DFT results

[DFT-PBE] titanium (Ti), (111) slab, about 14 Å thick, with Mo for the outermost Ti: theoretical E_gap = 0.00 eV
[MS2] Re3Ni, (0001) film, about 9 Å thick: theoretical E_gap = 0.00 eV
[MS2] GaAl2As2P [Cm], (010) surface, 10.0 Å film: theoretical E_gap = 1.16 eV
[DFT-PBE] NbNiAl2 [I-4m2]: theoretical E_gap = 0.00 eV
[r2SCAN+D3(BJ)+SOC] TaMo3N4, (10-10) film, about 7 Å thick, with P for the outermost N: theoretical E_gap = 0.00 eV
[WC] 2H-SiC [P63mc]: theoretical E_gap = 2.18 eV; vs experiment: band gap 3.3 eV (2H, 298 K, indirect, approximate)
[DFT-PBE] lithium hexafluoroaurate (LiAuF₆) [R3̄]: theoretical E_gap = 1.98 eV
[DFT-PBEsol] LaIr₂Si₂(100) slab [P4/nmm], 8.4 Å film: theoretical E_gap = 0.00 eV; vs experiment: bulk LaIr2Si2 (P4/nmm): band gap 0 eV (a metal, no gap)
[DFT-PBE] rutile TiO2 [P42/mnm], (100) surface, 13.8 Å film: theoretical E_gap = 2.17 eV; vs experiment: bulk TiO2 (rutile, P42/mnm): band gap 3.0 eV (bulk)
[DFT-HSE06] WMoO4 [Cm]: theoretical E_gap = 1.44 eV
[HSE06@PBE] monoclinic disilver carbonate(001) slab, 5.0 Å film: theoretical E_gap = 2.90 eV; vs experiment: bulk Ag2CO3 (monoclinic, P21/m): band gap 2.5 eV
[PBE0@PBE] Ge₂TeSe [Pmc2₁]: theoretical E_gap = 1.41 eV